Calculated properties

According to DFT (PBEsol), Ru1 Ta3 W2 (space group Cmm2, orthorhombic) has a volume of 16 Å³ per atom.

At the HSE06 hybrid DFT level, Ge1 Zr2 (space group P4/nmm, tetragonal) shows a calculated band gap of 0.0 eV.

At the PET-OMat-S+D3(BJ) (machine-learned potential) level, ordered Sn0.875Ge0.125AsSe (space group P2, monoclinic) shows a volume of 28 Å³ per atom.

At the HSE06+D3(BJ) level, Bi1 Sb3 Se1 Te5 (space group R3m, rhombohedral) (remark: doubtful: it includes the strain energy of another functional's geometry) shows an energy of formation of -0.2 eV per atom.

According to PET-MAD-S 1.6 (machine-learned potential), Al3 As2 In3 Sb4 (space group P3m1, trigonal) has an energy of formation of -0.3 eV per atom.

At the HSE06 hybrid DFT level, NiSi2P3 (space group Imm2) (+3% uniaxial strain along [100]) (remark: doubtful) shows an energy relative to the unstrained cell of 7.479 meV/atom.

At the PET-MAD-S 1.6 (machine-learned potential) level, Mg2SSe (space group P-4m2) (+1.2% uniaxial strain along [001]) shows a volume of 25 Å³ per atom.

At the HSE06 hybrid DFT level, RhNiCd2 (space group P4/mmm) shows an elastic constant C13 of 115.5 GPa, an elastic constant C33 of 173.5 GPa, an elastic constant C44 of 87.11 GPa, a Poisson's ratio (Hill average) of 0.317, a longitudinal speed of sound in a polycrystal of 4.520 km/s and a transverse speed of sound in a polycrystal of 2.341 km/s.

According to DFT-LDA, C1 Mo4 N1 Si2 (space group P-3m1, trigonal) has an energy of formation of -0.3 eV per atom.

According to optPBE-vdW, O2 Sn1 (space group Pnma, orthorhombic) has a volume of 14 Å³ per atom. As measured, O2 Sn1 (P42/mnm) has a volume of 11.91 Å³/atom (diffraction).

According to HSE06 hybrid DFT, Mg1 Mn2 O3 (space group C2/m, monoclinic) has an energy of formation of -2.2 eV per atom.

According to r2SCAN meta-GGA, As2 P1 Sc6 Se3 (space group C2/m, monoclinic) (uniaxial [100] strain of -1.2%) has a density of states within about 0.4 eV of the Fermi level of 0.401 states/eV per atom, an energy relative to the unstrained cell of 1.400 meV/atom and a uniaxial stress, positive in tension of -1.875 GPa.

According to HSEsol, Al3NPSb (space group Cm) has a calculated band gap of 0.0 eV.

At the optB88-vdW level, Ta2Se (space group P4/nmm) (+2.4% uniaxial strain along [100]) shows a volume of 20 Å³ per atom. Experimentally, unstrained Ta2Se (P4/nmm) has a volume of 18.67 Å³/atom (diffraction).

At the DD-r2SCANH level, Li2HfCl6 (space group R-3) (-3% uniaxial strain along [11-20], other dimensions held) shows a calculated band gap of 7.2 eV.

At the r2SCAN+rVV10 level, Br4 Ga1 Mo1 O1 (space group C2, monoclinic) (with the lattice vectors of MoGaOCl4) shows a net moment of 0.1 μB per atom.

According to HSE06 hybrid DFT, Al2 Fe3 Ga1 (space group P4/mmm, tetragonal) (-3.6% (001) biaxial strain, out-of-plane dimension fixed) has a density of states within about 0.2 eV of the Fermi level of 0.296 states/eV per atom, a spin polarisation near the Fermi level of -26.64 %, a largest spin moment on one atom of 2.586 μB, an energy relative to the unstrained cell of 184.5 meV/atom and a mean in-plane stress, positive in tension of -13.54 GPa.

According to HSE06+BSE, Hf1 Mg6 O8 (space group Fm-3m, cubic) (with the lattice vectors of Mg6GeO8) has a binding energy of the lowest direct exciton of 1.138 eV, an energy of the lowest bright exciton of 5.799 eV and a refractive index at 589 nm with excitons of 1.851.

According to HISS+SOC, β-RbCuC2 has a calculated band gap of 3.5 eV.

At the DFT-LDA level, Al1 B1 Cu2 Se4 (space group I-4, tetragonal) shows a mean electron mass of 0.14 electron masses.

According to TPSSh, LiNbO3-type ZnTiO3 (space group R3c, rhombohedral) (uniaxial [0001] strain of -3%) has a calculated smallest direct gap of 4.010 eV. Measurements on unstrained ZnTiO3 (R-3) find a band gap of 3.1 eV.

According to r2SCAN meta-GGA, Li1 Ni1 Sc1 Si1 (space group F-43m, cubic) (under biaxial strain of +2.4% in the (001) plane) (remark: without LO-TO splitting) has a top optical phonon of 442 cm⁻¹.

According to r2SCAN meta-GGA, ordered Hf0.25Zr0.5Ti0.25O2 (space group P-42m, tetragonal) (under biaxial strain of +1% in the (100) plane) has a volume of 11 Å³ per atom.

At the DFT (PBEsol) level, Sn3GeO8 (space group P-4m2) (remark: without LO-TO splitting) shows a top optical phonon of 761 cm⁻¹.